{"formula": "Al2RhRu", "sg": "#123", "case": "(110) slab, 8.4 Å thick film", "xc": "GGA-PBE", "remark": "doubtful: it includes the strain energy of another functional's geometry", "surface energy [J/m2]": 2.15}
{"formula": "HgPbTe2", "sg": "#160", "case": "two-dimensional crystal, 2 ML", "xc": "optB86b-vdW", "remark": "doubtful", "ionization energy [eV]": 5.23}
{"formula": "Cu2Sb-type manganese aluminum germanide", "sg": "#129", "expt.": "volume = 15.15 Å³/atom (diffraction)", "xc": "SevenNet-0 (machine-learned potential)", "volume [Å³/atom]": 15.1}
{"formula": "wurtzite boron nitride", "case": "neutral N vacancy defect (Vac_N), 48-atom simulation cell, N-rich chemical potentials", "xc": "DFT-LDA", "remark": "doubtful: it includes the strain energy of another functional's geometry", "defect formation energy [eV]": 9.26}
{"formula": "Zn2NiPt", "sg": "#47", "case": "(110) slab, 10.7 Å thick film", "xc": "GGA-PBEsol", "surface energy [J/m2]": 1.62}
{"formula": "Sn2PtS3Se3", "sg": "Cm", "case": "sheet, 2 layers", "xc": "GGA-PBE", "remark": "doubtful", "ionization energy [eV]": 5.92}
{"formula": "WTl2Cl6", "sg": "#225", "case": "(110) slab, 7.1 Å thick film", "xc": "GGA-PBEsol", "work function [eV]": 4.55}
{"formula": "ordered Mg2Si0.5Ge0.5", "sg": "#123", "xc": "PET-OMat-S (machine-learned potential)", "volume [Å³/atom]": 21.7}
{"formula": "ordered Ta0.25Nb0.75Sb", "sg": "#25", "case": "neutral Sb-on-Ta antisite defect (Sb_Ta), pure-element reservoirs, 32-atom supercell", "xc": "GGA-PBEsol", "remark": "doubtful: it includes the strain energy of another functional's geometry", "defect formation energy [eV]": 2.06}
{"formula": "PtCo", "sg": "#51", "expt.": "PtCo (CuAuI type, P4/mmm): ordered moment = 1.6 μB (for Co, atomically ordered); PtCo (phase not stated): Young's modulus = 196.13 GPa (tempered after quenching, partly ordered)", "xc": "GGA-PBEsol", "density of states within about 0.2 eV of the Fermi level [states/eV per atom]": 1.018, "mean Fermi velocity [10⁵ m/s]": 3.184, "spin polarisation near the Fermi level [%]": -59.80, "largest spin moment on one atom [μB]": 1.906, "shear modulus (Hill average) [GPa]": 90.44, "Young's modulus (Hill average) [GPa]": 241.6}
{"formula": "CdNa2Si", "sg": "#216", "xc": "MACE-MPA-0 (machine-learned potential)", "energy of formation [eV/atom]": 0.04}
{"formula": "CSi2", "sg": "#164", "xc": "rev-vdW-DF2", "density of states within about 0.2 eV of the Fermi level [states/eV per atom]": 0.206}
{"formula": "CuLiO2", "sg": "#12", "case": "(100) slab, 10.0 Å thick film", "xc": "GGA-PBEsol", "ionization energy [eV]": 6.06}
{"formula": "WO3", "sg": "Pm-3m", "case": "neutral W vacancy, 32-atom cell", "xc": "DFT-LDA", "net spin moment of the cell [μB]": 5.999, "largest spin moment on one atom [μB]": 0.695}
{"formula": "dinickel orthosilicate spinel", "case": "Ge on the Si site (Ge_Si), substitution level 1/4", "xc": "WC", "net spin moment of the cell [μB]": 16, "largest spin moment on one atom [μB]": 1.556}
{"formula": "ordered MnS0.5Se0.5", "sg": "#166", "xc": "GGA-PBEsol", "largest spin moment on one atom [μB]": 3.906}